compound, space group, case, experiment, theory, remark, result
ordered Hg0.5Mg0.5Se0.5Te0.5(11-20) surface, R3m, 6.7 Å thick, -, MACE-MPA-0+D3(BJ) (machine-learned potential), -, surface formation energy 0.4 J/m²
Cr2AlAs, P21, "(100) surface, 14.0 Å film", -, DFT-PBEsol, -, average nearest-neighbor distance 2.372 Å; slab thickness between the outermost nuclei 13.43 Å; shortest interatomic distance 2.193 Å
scandia(11-20) surface, R3m, 5.1 Å thick, -, DFT-PBEsol, -, CBM depth below vacuum 2.2 eV
ordered AlAs0.25P0.75, Cm, -, -, PET-OMat-S (machine-learned potential), -, atomic volume 22 Å³ per atom
ordered In0.75Ga0.25Se0.5Te0.5, P3m1, -, -, HSE06@PBE, "doubtful: the step to a band edge, which was taken from another method's bands, may not hold here", calculated electronic band gap 0.0 eV
3R-MoS2, R3m, "sheet, 3 layers", "MoS2 (2H monolayer, P63/mmc): ionisation energy = 6.02 eV (monolayer, UPS)", r2SCAN+rVV10, doubtful, E_vac − E_VBM 5.5 eV
fcc indium(311) surface, -, 9.7 Å thick, -, DFT (LDA), -, average DOS within approximately ±0.2 eV of the Fermi level 0.442 states/eV per atom
ordered HfSe0.25S1.75, -, isolated sheet, -, DFT-PBEsol, -, E_vac − E_VBM 6.2 eV
Ir2Co, Immm, -, -, DFT-PBEsol, -, average DOS within approximately ±0.2 eV of the Fermi level 1.132 states/eV per atom; ⟨vF⟩ 4.027 10⁵ m/s; spin polarization P close to the Fermi level -4.33 %; maximum atom-resolved spin moment 0.714 μ_B
sodium yttrium sulfide(11-20) surface, R-3m, 8.0 Å thick, -, revPBE, -, CBM depth below vacuum 2.4 eV
body-centered cubic vanadium, -, -, volume = 13.86 Å³/atom (diffraction), EAM (force field), -, atomic volume 14 Å³ per atom
WSSe, P-3m1, "sheet, 1 layer", "WSSe (P3m1): optical gap = 1.89 eV (film, 1 layer, 4 K, reflectance contrast and photoluminescence)", HSE06@PBE, -, calculated electronic band gap 2.4 eV